| crystal | space group | case | method | mean atomic volume [A^3/atom] | experimental value |
|---|---|---|---|---|---|
| AlIn2Se3 | P1 | +3.6% uniaxial strain along [010] | HSE06+D3 | 29 | - |
| β-TeO2 | Pbca | - | r2SCAN+D3(BJ) | 15 | volume 15.36 Å³/atom (diffraction) |